DFT results

According to GGA-PBEsol, orthorhombic ordered Sn0.5Ge0.5O2 (Cmmm, No. 65) ((001) in-plane biaxial strain of -0.5%) has a unit-cell parameter a of 6.419 Å, a cell length b of 6.529 Å, a unit-cell parameter c of 3.071 Å, a crystallographic density Dx of 6.589 g/cc, a mean nearest-neighbour distance of 1.924 Å and a min. O–1NN distance of 1.873 Å.
At the PBE+U level, hexagonal Rb2VGe3O9 (P63/m, No. 176) shows a unit-cell parameter a of 7.132 Å and a unit-cell parameter c of 10.45 Å.
At the GGA-PBE level, monoclinic MoP2 (C2/m, No. 12) ((001) in-plane biaxial strain of +3%) shows a unit-cell parameter a of 8.773 Å, a cell length b of 3.262 Å, a unit-cell parameter c of 7.436 Å, a crystallographic density Dx of 5.694 g/cc, a mean nearest-neighbour distance of 2.435 Å and a min. P–1NN distance of 2.257 Å. When MoP2 (C2/m) is measured, c = 7.472 Å (X-ray diffraction, on the paper's own axes).
At the GGA-PBE level, monoclinic ordered Sn0.5Ge0.25Si0.25O2 (Pm, No. 6) ((001) in-plane biaxial strain of +1%) shows a unit-cell parameter a of 4.600 Å, a cell length b of 3.072 Å, a unit-cell parameter c of 9.161 Å, a crystallographic density Dx of 5.981 g/cc, a mean nearest-neighbour distance of 1.921 Å and a min. Si–1NN distance of 1.769 Å.
According to r2SCAN+D3(BJ), monoclinic Hf2ZrTaSe8 (P2/m, No. 10) (+0.5% strain applied along the [010] axis) has a unit-cell parameter a of 6.384 Å, a cell length b of 3.697 Å, a unit-cell parameter c of 12.39 Å, a crystallographic density Dx of 7.162 g/cc, a mean nearest-neighbour distance of 2.638 Å and a min. Ta–1NN distance of 2.609 Å.
According to r²SCAN, orthorhombic SrCu2O3 (Cmmm, No. 65) ((010) in-plane biaxial strain of -2.4%) has a unit-cell parameter a of 3.838 Å, a cell length b of 11.69 Å, a unit-cell parameter c of 3.430 Å, a crystallographic density Dx of 5.668 g/cc, a mean nearest-neighbour distance of 2.027 Å and a min. Sr–1NN distance of 2.574 Å. Experiment gives SrCu2O3 (Cmmm) a = 3.93 Å (290 K, powder X-ray diffraction, on the paper's own axes).
At the r²SCAN level, HfGe2Si3N8 (C2) shows a unit-cell parameter a of 9.549 Å, a cell length b of 6.637 Å, a unit-cell parameter c of 6.538 Å, a crystallographic density Dx of 5.660 g/cc, a mean nearest-neighbour distance of 1.765 Å and a conventional unit cell angle β of 132.6 degrees.
According to GGA-PBEsol, tetragonal RbFe2Bi2 (I4/mmm, No. 139) (NSP calculation) has a unit-cell parameter a of 3.748 Å, a unit-cell parameter c of 17.41 Å, a crystallographic density Dx of 8.354 g/cc and a mean nearest-neighbour distance of 2.803 Å.
According to LDA, rhombohedral ZrVSiN (R3m, No. 160) has a unit-cell parameter a of 3.076 Å, a unit-cell parameter c of 18.89 Å, a crystallographic density Dx of 5.930 g/cc and a mean nearest-neighbour distance of 2.196 Å.
According to GGA-PBE, hexagonal Ti3B2Si (P63/mmc, No. 194) ((0001) in-plane biaxial strain of +1.6%) has a unit-cell parameter a of 3.198 Å, a unit-cell parameter c of 18.14 Å, a crystallographic density Dx of 3.995 g/cc, a mean nearest-neighbour distance of 2.308 Å, a min. Si–1NN distance of 2.698 Å and a distance from Si to its farthest first-shell neighbor of 2.698 Å.
According to GGA-PBEsol, rhombohedral ordered Sn0.25Ge0.75 (R3m, No. 160) ((0001) in-plane biaxial strain of -1%) has a unit-cell parameter a of 4.129 Å, a unit-cell parameter c of 20.58 Å, a crystallographic density Dx of 5.519 g/cc, a mean nearest-neighbour distance of 2.497 Å, a min. Ge–1NN distance of 2.451 Å and a distance from Ge to its farthest first-shell neighbor of 2.645 Å.
According to GGA-PBEsol, HfSnO2S2 (Cmmm) (at 16 GPa) has a unit-cell parameter a of 6.585 Å, a cell length b of 8.365 Å, a unit-cell parameter c of 3.263 Å, a crystallographic density Dx of 7.268 g/cc, a mean nearest-neighbour distance of 2.159 Å and a ⟨d⟩ from the Sn site to its 4 NNs of 2.067 Å.